We ran PET-OMat-S (machine-learned potential) on CdInGaTe4 in I-4, tetragonal and found that its B0 is 23 GPa. We ran DFT (r2SCAN) on ordered Mg0.25Hg0.75S in P3m1, trigonal ([1-100]–[0001] shear strain: +4.5%) and found that its strain energy per atom is 2.142 meV/atom and its shear component of the stress tensor is 0.608 GPa. When HgPb2Br4 in C2/m, monoclinic is calculated with PET-OMAD-S (machine-learned potential), the B0 is 8 GPa. When BaSr3SiGe3 in Pmm2 is calculated with HISS, the N(E) within ~0.2 eV of EF is 0.228 states/eV per atom. When Ca4SnAs in P4/mmm, tetragonal is calculated with DFT (r2SCAN), the average volume per atom is 31.9 Å³ per atom. When Ni2CuZn4 in I4/mmm, tetragonal is calculated with AM05, the formation energy per atom is -0.10 eV atom⁻¹. We ran BEEF-vdW on ordered Mg0.2Cd0.2Hg0.6S in R3m, rhombohedral (remark: doubtful: the gap is so narrow that the bands may be inverted) and found that its mh* (harmonic average over directions) is 0.139 m₀. When Li3NbO4 in I4/mmm, tetragonal (under biaxial strain of -0.75% in the (110) plane) is calculated with DFT (r2SCAN), the average volume per atom is 8.8 Å³ per atom. Experimentally, unstrained Li3NbO4 (C2/m) has a volume of 9.39 Å³/atom (20 K, diffraction).